Calculated properties

tetragonal iridium (I4/mmm, #139) | DFT-LDA | mean atomic volume: 14.2 Å³ per atom [lab value: Ir (Fm-3m): volume 14.15 Å³/atom (diffraction)]
trigonal CMo2N3Nb2 (P3m1, #156) | r2SCAN meta-GGA | basal-plane resistivity due to electron-phonon scattering at 300 K: 15.50 uOhm cm | e-ph resistivity at 300 K (I ∥ c): 87.50 uOhm cm | λep: 0.438 | electron mean free path λ (300 K): 6.786 nm
Sr2Sn (Fm-3m), on the lattice of Sr2Ge | WC | calculated minimum direct band gap: 0.231 eV
tetragonal AlNiP (P4/nmm, #129) | HSE06 hybrid DFT | mean atomic volume: 13.0 Å³ per atom
orthorhombic Ca2IrSi (Amm2, #38) | r2SCAN meta-GGA | λep: 0.344 | electron mean free path λ (300 K): 8.238 nm
V3Mo3Si2 (R32) | r2SCAN meta-GGA | enthalpy of formation: -0.52 eV atom⁻¹
rhombohedral tin disulfide (R-3m, #166), +0.8% biaxial strain in the (0001) plane | PET-MAD-S 1.6+D3(BJ) (machine-learned potential) | lowest Γ-point phonon frequency excluding acoustic modes (imaginary reported as negative): 24.81 1/cm
tetragonal CoIr4Ni (P4/mmm, #123) | DFT-LDA | average DOS within approximately ±0.2 eV of the Fermi level: 1.276 states/eV per atom | spin polarization P close to the Fermi level: -1.07 % | largest atomic spin magnetic moment: 1.108 Bohr magnetons